Computed values

With PBE+D3(BJ), we obtain for Sb2S3 in C2/m (-1.5% biaxial strain in the (001) plane) (remark: doubtful) an average high-frequency dielectric constant of 13.43 and a mean long-wavelength refractive index of 3.665. In the lab, unstrained Sb2S3 (Pnma) shows a refractive index of 3.308 (at 1550 nm, crystalline state, ellipsometry). In the lab, unstrained Sb2S3 (orthorhombic, Pnma) shows an electronic permittivity of 7.2 (in the basal plane).
With WC, we obtain for PdPb2 in I4/mcm, No. 140 a density of states N(E) averaged over approximately E_F ± 0.2 eV of 0.490 states/eV per atom.
Calculations on In2AlBi3 in P3m1, No. 156 with GGA-PBE (remark: without LO-TO splitting) yield a highest Γ-point phonon frequency of 266 cm^-1.
With LAK, we obtain for PtNi4Si10 in R-3m, No. 166 a calculated VBM–CBM gap of 0.00 eV.
Calculations on RbKAu2 in Fm-3m with GGA-PBEsol yield a calculated VBM–CBM gap of 0.00 eV.
Calculations on L12 Pt3In in Pm-3m, No. 221 with GGA-PBE yield a mean Fermi velocity ⟨v_F⟩ of 4.027 10⁵ m/s.
With GGA-PBEsol, we obtain for Nb6CN2 in P312 a volume of 13.3 Å³ per atom.
Calculations on MnPS3 in C2/m, No. 12 (sheared by +5.4% between the [010] and [100] axes) with GGA-PBE yield a magnetization M of 0.00 μ_B/atom.
With optB88-vdW, we obtain for TiMo2NbS8 in P3m1 (-3% uniaxial strain along [1-100]) a density of states N(E) averaged over approximately E_F ± 0.4 eV of 0.277 states/eV per atom, a total energy per atom referenced to zero strain of 8.812 meV atom⁻¹ and a uniaxial stress σ (positive in tension) of -5.057 GPa.
Calculations on a freestanding sheet of ScFeCl6 (biaxial strain ε_∥ = +1%) with HSE yield a magnetization M of 0.62 μ_B/atom.
With GGA-PBE, we obtain for CsKTeCl6 in F-43m, No. 216 (+1% [110] uniaxial strain) (remark: doubtful) an electron effective mass of 0.68 m0.
Calculations on YTaFe4 in P-6m2, No. 187 (FM spin arrangement) with r²SCAN yield a density of states N(E) averaged over approximately E_F ± 0.4 eV of 0.598 states/eV per atom, a spin polarisation near the Fermi level of -2.94 % and a maximum site-projected spin moment of 2.520 μ_B.
Calculations on CdZnSn2O6 in R3, No. 146 (R3 configuration, 77% heteroatomic pairs) with GGA-PBE yield a volume of 12.5 Å³ per atom.
Calculations on Mg3Na2P2S in P4/mmm, No. 123 with PET-OMAD-S (machine-learned potential) yield a lowest ω_opt(Γ) (< 0 if imaginary) of 95.41 cm^-1.
Calculations on SiSn in C2/m, No. 12 with PET-OMat-S (machine-learned potential) yield a bulk modulus B of 53 GPa.
Calculations on rocksalt LiI with HSE06@PBE yield a calculated direct band gap of 5.244 eV. Measurements on it find a band gap of 6.4 eV.